Computed values

Compound  Space group  Case  Method  Remark  Result  lab value
intermetallic MnGa₄  No. 229  -1% biaxial strain in the (110) plane  PBEsol+DMFT  not the ground state  largest local d moment surviving at long times in the paramagnet 0.595 μ_B; largest unscreened (instantaneous) d-shell local moment 1.957 μ_B; mass enhancement m*/m 1.614  -
intermetallic NbAu₂  No. 227  -  LDA  -  calculated band gap 0.00 eV  -
rubidium indium bismuth bromide Rb₂InBiBr₆  No. 146  -  r²SCAN  -  direction-averaged hole mass m_h (harmonic mean) 0.233 mₑ  -
molybdenum titanium selenide MoTiSe₄  No. 12  on the lattice of HfTiSe4  rev-vdW-DF2  -  net magnetic moment μ 0.13 Bohr magnetons per atom  -
gold thallium iodide AuTlI₄  No. 12  -  HSE06  -  strong-absorption onset (α = 10 μm⁻¹) 1.992 eV; optical reflectivity at a wavelength of 589 nm 24.20 %; n at 589 nm 2.705; extinction coefficient k at 589 nm 0.740; n at 193 nm 1.288; extinction coefficient k at 193 nm 1.322  -
Sc3FeGa3Ge2  P-62m  -2% biaxial strain in the (10-10) plane  PBEsol+DMFT  -  largest local d moment surviving at long times in the paramagnet 0.341 μ_B; largest unscreened (instantaneous) d-shell local moment 1.742 μ_B; mass enhancement m*/m 1.171  -
intermetallic FePtNi₃  No. 63  -  PBEsol  -  density 12.23 g/cc; nearest-neighbor distance averaged over all atoms 2.485 Å; lattice constant a 3.587 Å; b-axis lattice constant 17.89 Å; c 3.614 Å; average distance from the Pt site to its 12 nearest neighbors 2.588 Å  -
intermetallic LaAuCu₂  No. 63  -  SevenNet-l3i5 (machine-learned potential)  -  lowest optical phonon frequency at Γ (imaginary shown as negative) 61.13 cm-1  -
intermetallic FeSnNi₆  No. 123  -  rSCAN  doubtful: it includes the strain energy of another functional's geometry  formation energy -0.12 eV/atom  -
C₆Br₄O₆Ru₂  No. 12  at 8 GPa  r²SCAN+D3(BJ)  -  atomic volume 15.1 A^3/atom  -
skippenite (Bi₂Se₂Te)  -  -  GW (G0W0 from r²SCAN)  -  calculated band gap 1.10 eV  Bi2Se2Te (alloy, R-3m): band gap 0.25 eV (ARPES at 10-80 K)
strontium trisulfide (SrS₃)  No. 113  -  HSE06  -  elastic tensor component C33 69.65 GPa; elastic tensor component C44 20.56 GPa; Poisson's ratio (Voigt–Reuss–Hill average) 0.248; aggregate compressional wave velocity V_P 4.610 km s⁻¹; transverse acoustic velocity v_T in polycrystalline form 2.669 km s⁻¹; elastic-constant Debye temperature T_D 312.3 K  -
intermetallic NbWCo₁₀  No. 149  at 1.5 GPa  r²SCAN  -  density of states within about 0.4 eV of the Fermi energy 1.009 states/eV per atom; spin polarization P close to the Fermi level -56.82 %; maximum spin magnetic moment on a single atom 1.627 μ_B  -
In₅GaP₃Sb₃  No. 25  on the lattice of In5GaAs3Sb3  r²SCAN  -  nearest-neighbor distance averaged over all atoms 2.677 Å; average distance from the P site to its 4 nearest neighbors 2.627 Å  -
Al2TaN3O  Immm  -  BEEF-vdW  -  calculated band gap 0.00 eV  -
MnCo2Zn3  Cmmm  +1% biaxial strain in the (001) plane, other dimensions held  r²SCAN  -  calculated band gap 0.00 eV  -
intermetallic VMnAl₂  No. 123  -  PBEsol  -  lattice constant a 2.691 Å; c 7.378 Å; density 4.968 g/cc; nearest-neighbor distance averaged over all atoms 2.607 Å; distance from manganese to the closest atom in its first coordination shell 2.579 Å; maximum first-shell bond length around manganese 2.691 Å  -
Sr₄Cu₄AsPBi₂  No. 187  -  PBEsol  -  atomic volume 24.0 A^3/atom  -
VPd3  P63/mmc  -0.75% biaxial strain in the (0001) plane  r²SCAN  -  atomic volume 14.3 A^3/atom  unstrained VPd3 (I4/mmm): volume 14.34 Å³/atom (diffraction)
VS2H  R3m  -  HSE06+D3  -  calculated band gap 1.72 eV  -
NiTe2  R-3m  -  optB88-vdW  -  atomic volume 26.0 A^3/atom  NiTe2 (P-3m1): volume 22.94 Å³/atom (diffraction)
rubidium lithium rhodium fluoride RbLiRhF₆  No. 149  -  AM05  -  lowest optical phonon frequency at Γ (imaginary shown as negative) 53.54 cm-1  -
intermetallic CaNi₂Al  No. 123  -  PBEsol+DMFT  -  largest local d moment surviving at long times in the paramagnet 0.050 μ_B; largest unscreened (instantaneous) d-shell local moment 0.905 μ_B; mass enhancement m*/m 1.167  -
Mg3BN3  P4/mmm  -  GLLB-SC  -  calculated direct gap E_g,dir 2.046 eV  -
NiCuAl4  P3m1  -2% biaxial strain in the (10-10) plane  EAM (force field)  -  strain energy 4.954 meV atom⁻¹; half-trace of the in-plane stress tensor (compression negative) -2.666 GPa  -
intermetallic Y₂ZrIr₃  No. 123  +2% biaxial strain in the (001) plane  PBEsol  -  half-trace of the in-plane stress tensor (compression negative) 3.708 GPa  -
intermetallic Ca₂LaIn₉  No. 139  I4/mmm order with 67% unlike pairs  PBEsol  -  formation energy -0.41 eV/atom  -
C₁₀H₉BrClNO₂  No. 4  at 8 GPa  HSE06+D3  -  maximum first-shell bond length around carbon 1.486 Å; relative change in volume ΔV/V_0 -22.18 %  -
intermetallic YNi₄Cd  No. 216  +0.5% biaxial strain in the (001) plane  r²SCAN  -  density of states within about 0.2 eV of the Fermi energy 0.668 states/eV per atom; strain energy 0.452 meV atom⁻¹; half-trace of the in-plane stress tensor (compression negative) 1.146 GPa  -
intermetallic Co₃Au₃In₂  No. 6  -  PBEsol+DMFT  -  largest local d moment surviving at long times in the paramagnet 1.199 μ_B; largest unscreened (instantaneous) d-shell local moment 1.698 μ_B; mass enhancement m*/m 3.415  -
NpF3  P63/m  -  HISS  -  maximum spin magnetic moment on a single atom 3.537 μ_B  -
yttrium scandium indium carbide YSc₂InC  No. 123  -  LAK  -  calculated band gap 0.00 eV  -